Experiment gives Cd4P2I3 (Pbca) a = 12.654, b = 12.89, c = 12.725 Å (diffraction, on the paper's own axes). When Cd4P2I3 (#61) is calculated with BLYP, the lattice parameter a is 13.140 Å, the cell parameter along the b axis is 13.584 Å and the unit-cell parameter c is 13.279 Å.
When pyrite-type NiSe2 (#205) is calculated with optB88-vdW, the Ni spin magnetic moment m_s is 0.00 μB.
In the lab, LiZnN (F-43m) shows a volume of 9.67 Å³/atom (diffraction). We ran vdW-DF2 on Nowotny–Juza LiZnN and found that its cell volume per atom is 10.6 Å³ per atom.
Measurements on InAs (F-43m) find a formation enthalpy of -60 kJ/mol (at 298 K, by tin solution calorimetry). When zinc-blende InAs is calculated with r2SCAN+D3, the formation energy from the elements is -0.37 eV per atom.
Measurements on SrPbO3 (Pnma) find a band gap of 1.76 eV (optical). We ran PBE0 on orthorhombic perovskite SrPbO3 (at the r2SCAN geometry) and found that its calculated band gap E_g is 2.04 eV.
We ran G0W0@PBE on NaGe3P3 (#26) (at the r2SCAN geometry) and found that its calculated smallest direct gap is 2.13 eV.
In the lab, OsSi (P213) shows a band gap of 0.34 eV (cubic FeSi type, 300 K). When B20 OsSi (at the r2SCAN geometry) is calculated with G0W0@r2SCAN, the calculated band gap E_g is 0.95 eV.
When VSi2 (P6422) is measured, the formation enthalpy is -125.6 kJ/mol (hexagonal). We ran DFT (PBE) on hexagonal VSi2 and found that its formation energy from the elements is -0.48 eV per atom.
Experiment gives Tl4Nb2S11 (P-1) a volume of 25.44 Å³/atom (diffraction). When Tl4Nb2S11 (P-1) is calculated with RPBE (remark: it relaxed far from the starting structure), the cell volume per atom is 34.9 Å³ per atom.
Experimentally, MoC (hexagonal) has a Poisson's ratio of 0.204. We ran r2SCAN+D3 on γ'-MoC (P63/mmc) and found that its isotropic shear modulus is 143 GPa, its isotropic modulus of elasticity E is 378 GPa, its isotropic Poisson's ratio is 0.323, its C11 is 548 GPa, its C12 is 165 GPa and its C13 is 328 GPa.
When tolbachite (CuCl2) is calculated with revPBE+D3 (remark: in its own antiferromagnetic order), the net magnetic moment μ is 0.00 μ_B/atom.
In experiments on BiCu3S3 (P212121), the highest zone-centre phonon is 331 cm⁻¹ (film, Raman). We ran rev-vdW-DF2 on wittichenite (BiCu3S3) (remark: without LO-TO splitting) and found that its top zone-centre optical mode is 345 1/cm.
Experimentally, GeP (C2/m) has a volume of 20.75 Å³/atom (90 K, diffraction). We ran rVV10 on monoclinic GeP (#12) and found that its cell volume per atom is 22.1 Å³ per atom.
We ran r2SCAN+rVV10 on LiMgPO4 (#62) and found that its cohesive energy (E_c) is 5.44 eV per atom.
When Ba2CoWO6 (Fm-3m) is measured, the saturation moment per atom is 0.21 μB (in a saturating field, 1.6 K, pulsed-field magnetization). We ran r2SCANh on double perovskite Ba2CoWO6 and found that its net magnetic moment μ is 0.30 μ_B/atom.
We ran r2SCAN meta-GGA on β-K2CrO4 and found that its highest Γ-point phonon frequency including LO-TO splitting is 994 1/cm.
Experiment gives NiCr2O4 (Fd-3m) a formation enthalpy of -1375.7 kJ/mol (cubic, 298 K). When spinel NiCr2O4 (#227) is calculated with BLYP, the formation energy from the elements is -1.75 eV per atom.
When K2B4O7 (P-1) is calculated with r2SCAN meta-GGA, the cohesive energy (E_c) is 6.10 eV per atom.
Experiment gives KOs2O6 (Fd-3m) a Debye temperature of 280 K (β-pyrochlore). We ran AM05 on beta-pyrochlore KOs2O6 and found that its longitudinal velocity of sound is 6.16 km/s, its transverse acoustic velocity is 3.59 km/s and its Θ_D is 486 K.
Experimentally, ZnGeAs2 (I-42d) has a band gap of 1.15 eV. We ran HSE06 hybrid DFT on chalcopyrite ZnGeAs2 and found that its calculated band gap E_g is 0.98 eV.
We ran revPBE+D3 on AlB2-type LuB2 (#191) and found that its formation energy from the elements is -0.79 eV per atom.
When BaSrTi2O6 (#225) is calculated with PBE0, the cell volume per atom is 12.2 Å³ per atom.
When GaSb (F-43m) is measured, the formation enthalpy is -41.9 kJ/mol. We ran r2SCAN meta-GGA on zinc-blende GaSb (#216) and found that its formation energy from the elements is -0.23 eV per atom.
Experimentally, P4O10 (R3c) has a formation enthalpy of -713.2 kcal/mol (hexagonal (H form), 298 K). We ran HSE06+D3 on hexagonal P4O10 and found that its formation energy from the elements is -2.02 eV per atom.
When Li2ZrF6 (P-31m) is calculated with r2SCAN meta-GGA (remark: the highest of several in any direction), the ω_LO(Γ) is 634 1/cm.
We ran B3LYP on Ba3InS4Cl (#140) and found that its formation energy from the elements is -2.04 eV per atom.
As measured, Cu2MnAl (Fm-3m) has an ordered moment of 3.7 μB (for Mn, 77 K, neutron diffraction). We ran revPBE on L21 Cu2MnAl and found that its Mn spin magnetic moment m_s is 3.46 μB.
As measured, Ba3GeS5 (Pnma) has a volume of 27.49 Å³/atom (296 K, diffraction). We ran rev-vdW-DF2 on Ba3GeS5 (#62) and found that its cell volume per atom is 27.3 Å³ per atom.
When Ba2TiGe2O8 (#35) is calculated with r2SCAN0, the calculated smallest direct gap is 6.86 eV.
We ran revPBE on Pd2Si (P-62m) and found that its net magnetic moment μ is 0.00 μ_B/atom.
Experimentally, Ni2NbSn (Fm-3m) has a Debye temperature of 208 K (calorimetric, low-temperature specific heat). We ran HSEsol on Ni2NbSn (#225) and found that its Θ_D is 350 K.
When Ba5Ta4O15 (P-3m1) (on the r2SCAN structure) is calculated with HSE06 hybrid DFT, the calculated smallest direct gap is 4.58 eV.